First-principles data

YAB (YAl3(BO3)4) in R32
functional: revPBE+D3
compression modulus: 194 GPa

monoclinic B₄C (boron carbide) in No. 8
functional: revTPSS
unit cell dimension a: 8.751 Å
b lattice parameter: 5.581 Å
cell parameter along the c axis: 5.033 Å
lattice angle β: 118.75 degrees

triphylite (LFP)
functional: revPBE
E_f: -1.81 eV atom⁻¹
experiment: formation enthalpy = -1616 kJ/mol (high-temperature drop calorimetry)

tetragonal CoSc₂ in No. 140
functional: vdW-DF3-opt2
spin moment per Sc atom: 0.00 μ_B
spin moment per Co atom: 0.00 μ_B

LaOs4Sb12 in Im-3
functional: BLYP
longitudinal elastic wave velocity: 4.02 km s⁻¹
transverse sound velocity v_t: 2.31 km s⁻¹
Θ_D: 256 K
experiment: Debye temperature = 270 K (single crystal, calorimetric, relaxation calorimetry)

rock-salt manganese(II) sulfide
functional: PBE+U
remark: in its own antiferromagnetic order
net magnetization: 0.00 μB per atom

Mn5Si3-type Zr5Si3 in P63/mcm
functional: MACE-MPA-0 (a learned potential that was trained on PBE), at its own relaxed structure and not DFT's
E_f: -0.81 eV atom⁻¹
experiment: formation enthalpy = -138 kcal/mol (298 K)

K2SO4 in Pnma
functional: revPBE
remark: the highest of several in any direction
long-wavelength LO phonon frequency ω_LO: 1120 1/cm